DFT results

ordered Zr$_{0.2}$Ti$_{0.8}$Se$_{2}$ (P$\bar{3}$m1), pressure: 4 GPa
functional: HSE06+D3(BJ)
calculated bandgap energy: 0.00 eV

Cr$_{3}$Pd (Pm$\bar{3}$n)
functional: optB88-vdW
calculated bandgap energy: 0.00 eV

C$_{4}$H$_{4}$Cl$_{2}$HgN$_{2}$O (P2$_{1}$/c), pressure: 6 GPa
functional: optB86b-vdW
calculated bandgap energy: 2.52 eV

ZnFe2Se4 (C2/m)
functional: PBEsol+SOC
calculated bandgap energy: 0.00 eV

W$_{3}$Nb$_{3}$Pt$_{2}$ (Pmm2)
functional: DFT (LDA)
calculated bandgap energy: 0.00 eV

M-carbon (C) (C2/m)
functional: evGW0@r²SCAN
calculated bandgap energy: 4.93 eV
experimental value: C (diamond, Fd-3m): band gap 5.47 eV

Fe2Pd3Pt2Ni (Amm2)
functional: PBEsol+SOC
calculated bandgap energy: 0.00 eV

ordered SnS$_{1.5}$Se$_{0.5}$ (C2/m), (001) in-plane biaxial strain of +1%
functional: HSE06+D3(BJ)
calculated bandgap energy: 1.52 eV

TiMnAs (P$\bar{6}$2m), moments aligned in the same direction
functional: DFT (r2SCAN)
calculated bandgap energy: 0.00 eV

ordered PbSnSe$_{1.5}$Te$_{0.5}$ (P4mm)
functional: hybrid DFT (HSE06)
calculated bandgap energy: 0.66 eV

FeAu$_{2}$In$_{2}$ (P$\bar{3}$m1)
functional: DFT (r2SCAN)
calculated bandgap energy: 0.00 eV

Ga2AlN2P (P3m1), at 10 GPa
functional: hybrid DFT (HSE06)
calculated bandgap energy: 0.00 eV

HfRuGe (Pnma), (100) in-plane biaxial strain of +0.5%
functional: SOGGA
calculated bandgap energy: 0.00 eV

ordered TiTa$_{0.5}$Nb$_{0.5}$NiAl$_{5}$ (I4/mmm)
functional: TASK
calculated bandgap energy: 0.00 eV

h-BN, uniaxial [1$\bar{1}$00] strain of -3.6%
functional: GW (G0W0 from PBE)
calculated bandgap energy: 5.19 eV
experimental value: unstrained BN (hexagonal, P63/mmc): band gap 5.96 eV

Al$_{6}$Se$_{5}$S (P3m1), (0001) in-plane biaxial strain of -3%
functional: DFT (LDA)
calculated bandgap energy: 1.48 eV

LaCrCl$_{2}$F$_{4}$ (I4/mmm)
functional: PBEsol+SOC
calculated bandgap energy: 1.41 eV

PtC (R$\bar{3}$m), same cell size and shape as PtB
functional: r²SCAN-L
calculated bandgap energy: 0.00 eV

Ag$_{2}$CuSiO$_{4}$ (I$\bar{4}$)
functional: AM05
calculated bandgap energy: 0.00 eV

BaNb$_{2}$O$_{6}$ (Pmma), (010) in-plane biaxial strain of +0.8%
functional: hybrid DFT (HSE06)
calculated bandgap energy: 3.22 eV
experimental value: unstrained BaNb2O6 (C2221): band gap 3.84 eV (powder, diffuse reflectance)

ReFe4Co4Ni (P4mm)
functional: DFT (r2SCAN)
calculated bandgap energy: 0.00 eV

Nb$_{15}$V (Cmmm), under +6.75% shear between [001] and [100]
functional: DFT (r2SCAN)
calculated bandgap energy: 0.00 eV

CdSnBr6 (P-3)
functional: hybrid DFT (HSE06)
calculated bandgap energy: 1.57 eV

Pb$_{4}$SiC$_{3}$ (P$\bar{6}$m2)
functional: rev-vdW-DF2
calculated bandgap energy: 0.00 eV

C$_{5}$H$_{11}$NO$_{5}$ (Cc), pressure: 2 GPa
functional: DD-r²SCANH
calculated bandgap energy: 9.42 eV

K2SnCl4I2 (I4/mmm), on the lattice of Rb2SnCl4I2
functional: hybrid DFT (HSE06)
calculated bandgap energy: 2.39 eV

PbSiP$_{2}$ (I$\bar{4}$2d), same cell size and shape as CdSiP$_{2}$
functional: HSE12s
calculated bandgap energy: 0.00 eV

Ta$_{6}$V$_{2}$Pd (Immm), +1.5% strain along [010], no Poisson relaxation
functional: vdW-DF-C09
calculated bandgap energy: 0.00 eV

CoRu (P$\bar{3}$m1), same cell size and shape as CoFe
functional: hybrid DFT (HSE06)
calculated bandgap energy: 0.00 eV

Zr2Pt2GaBi (I-42d), +2% biaxial strain in the (110) plane, other dimensions held
functional: DFT (PBEsol)
calculated bandgap energy: 0.82 eV

HfZrO4 (P4/nmm)
functional: TPSSh
calculated bandgap energy: 4.52 eV

Y$_{3}$Sc$_{3}$Ta$_{2}$O$_{14}$ (C2)
functional: mBJ
calculated bandgap energy: 4.70 eV